Compound & Symmetry & Case & experimental value & Theory & Remark & Highest phonon wavenumber at q = 0 (without LO–TO splitting) [cm^-1] \\
\hline
corundum-type Ga$_2$O$_3$ & - & - & Ga2O3 (corundum, R-3c): highest zone-centre phonon 686.7 cm⁻¹ (film, Raman scattering) & PET-OMAD-S (machine-learned potential) & without LO-TO splitting & 665 \\
SiO$_2$ & P6$_3$22 & +0.8% uniaxial strain along [0001] & unstrained SiO2 (rutile (stishovite), P42/mnm): highest zone-centre phonon 967 cm⁻¹ (Raman scattering) & PET-OMAD-S (machine-learned potential) & without LO-TO splitting & 1227 \\
Ti2Pd2GeSi & R3m & - & - & r2SCAN meta-GGA & without LO-TO splitting & 319 \\
Y3Ag2In & P4/mmm & - & - & PET-OMAD-S (machine-learned potential) & without LO-TO splitting & 151 \\
Ti$_2$CuGe & P4/mmm & - & - & HSE06 hybrid DFT & without LO-TO splitting & 334 \\
Ta$_2$V$_3$Cr & R$\bar{3}$m & - & - & PET-OMat-S (machine-learned potential) & without LO-TO splitting & 383 \\
Be$_3$PbS$_3$Se & P3m1 & - & - & HSE06 hybrid DFT & without LO-TO splitting & 544 \\
Ga$_7$Sb$_5$As$_2$ & R3m & - & - & r2SCAN meta-GGA & without LO-TO splitting & 255 \\
La$_2$ScInO$_6$ & R$\bar{3}$ & - & - & DFT (PBEsol) & without LO-TO splitting & 663 \\
CuO & P42/mmc & -2.4% uniaxial strain along [100], other dimensions held & unstrained CuO (monoclinic tenorite, C2/c): highest zone-centre phonon 633.5 cm⁻¹ (powder, in situ Raman) & DFT (PBEsol) & without LO-TO splitting & 554 \\
Mg$_7$Sn & Fm$\bar{3}$m & - & - & PET-MAD-S 1.6 (machine-learned potential) & without LO-TO splitting & 257 \\
MnPt2 & Immm & - & - & r2SCAN meta-GGA & not the ground state; without LO-TO splitting & 211 \\
ordered Pd$_5$Zn$_{0.5}$Hg$_{0.5}$ & C2/m & - & - & r2SCAN meta-GGA & without LO-TO splitting & 214 \\
Mg$_3$GaN & Pm$\bar{3}$m & - & - & SevenNet-l3i5 (machine-learned potential) & without LO-TO splitting & 553 \\
BaNi$_2$P$_2$ & I4/mmm & +3.6% biaxial strain in the (001) plane, other dimensions held & - & HSE06 hybrid DFT & doubtful: it relaxed to a cell whose proportions differ from the given one's by over 8%; without LO-TO splitting & 309 \\
CaPd2Sb & R-3m & - & - & DFT (PBEsol) & without LO-TO splitting & 206 \\
KVBr6 & C2/m & - & - & N12 & without LO-TO splitting & 234 \\
MgSnZn$_2$O$_4$ & Pmm2 & - & - & PET-OMAD-S+D3(BJ) (machine-learned potential) & without LO-TO splitting & 540 \\
SrPtSeO$_6$ & P312 & on the lattice of SrPtWO6 & - & r2SCAN meta-GGA & without LO-TO splitting & 678 \\
Ni$_2$In$_3$ & P$\bar{3}$m1 & - & - & DFT (PBEsol) & without LO-TO splitting & 211 \\
Ga$_6$AlP$_3$As$_4$ & R3m & - & - & PET-OMAD-S (machine-learned potential) & without LO-TO splitting & 371 \\
HfMoCN & P$\bar{6}$ & - & - & DFT (PBEsol) & without LO-TO splitting & 829 \\
Ba$_2$LaZrO$_6$ & C2/m & - & - & r2SCAN meta-GGA & without LO-TO splitting & 679 \\
Hf2NbGa & P4/mmm & - & - & DFT (PBEsol) & without LO-TO splitting & 184 \\